Calculated properties

Calculations on cubic ZrTi₃N (Pm3̄m) with r2SCAN yield a unit cell dimension a of 4.240 Å. With r2SCAN, we obtain for tetragonal CoAgCu₅ (I4mm) a unit cell dimension a of 2.598 Å and a lattice parameter c of 25.44 Å. Calculations on Zr substituting for Ta in TaW3 (P4/mmm) (1 in 8) with r2SCAN yield a unit cell dimension a of 4.526 Å, a lattice parameter c of 3.200 Å, an average of the 8 shortest interatomic distances from the doping site of 2.796 Å and a ΔV/V (per-atom volumes) of 0.485 %. With r2SCAN, we obtain for tetragonal Y₅Sc₄Rh₄ (I4/m) a unit cell dimension a of 11.96 Å, a lattice parameter c of 4.155 Å, a crystallographic density D_x of 5.794 g/cc, a ⟨d_NN⟩ of 2.765 Å and a closest atom–atom distance of 2.634 Å. Calculations on a germanium substitutional on carbon (site 1 of 5) in trigonal carborundum (SiC) (P3m1) (1 in 35) with HSE06 yield a unit cell dimension a of 3.096 Å, a lattice parameter c of 12.67 Å, an average of the 4 shortest interatomic distances from the doping site of 2.178 Å and a ΔV/V (per-atom volumes) of 2.300 %. Calculations on a silver substitutional on magnesium (site 1 of 2) in monoclinic Mg₂HgTe₃ (Cc) (25% Ag) with r2SCAN yield a unit cell dimension a of 7.935 Å, a lattice constant b of 13.69 Å, a lattice parameter c of 8.000 Å, an average of the 4 shortest interatomic distances from the doping site of 2.767 Å and a ΔV/V (per-atom volumes) of -1.185 %. Calculations on tetragonal LaRhPtAl₂ (P4/nmm) with r2SCAN yield a unit cell dimension a of 4.362 Å, a lattice parameter c of 10.04 Å, a crystallographic density D_x of 8.537 g/cc, a ⟨d_NN⟩ of 2.655 Å and a closest atom–atom distance of 2.472 Å. Calculations on a (0001) film of YbAl₂Ge₂ (about 14 Å thick) with PBEsol yield a unit cell dimension a of 4.174 Å, a ⟨d_NN⟩ of 2.575 Å and a geometric thickness (center to center of the outermost atoms) of 11.27 Å. With HSE06, we obtain for a silicon substitutional on antimony in monoclinic Cs₂SnSb₂ (C2/c) (1 in 12) a unit cell dimension a of 11.06 Å, a lattice constant b of 15.62 Å, a lattice parameter c of 7.495 Å, an average of the 2 shortest interatomic distances from the doping site of 2.665 Å and a ΔV/V (per-atom volumes) of -0.795 %. Calculations on tetragonal Ra₂SH₂ (I4/mmm) with r2SCAN yield a unit cell dimension a of 4.205 Å, a lattice parameter c of 14.26 Å, a crystallographic density D_x of 6.405 g/cc, a ⟨d_NN⟩ of 2.870 Å and a mean S–neighbor distance (20 nearest neighbors) of 3.897 Å. In the lab, WAs2 (C2/m) shows a = 9.079, b = 3.318, c = 7.692 Å (on the paper's own axes). Calculations on WAs2 (C2/m) with r2SCAN yield a unit cell dimension a of 9.076 Å, a lattice constant b of 3.349 Å and a lattice parameter c of 7.712 Å. Calculations on a ruthenium substitutional on germanium in hexagonal Bi₂Ge₃O₉ (P6₃/m) (1 in 6) with r²SCAN+rVV10 yield a unit cell dimension a of 6.949 Å, a lattice parameter c of 9.822 Å, an average of the 4 shortest interatomic distances from the doping site of 1.888 Å and a ΔV/V (per-atom volumes) of -1.341 %.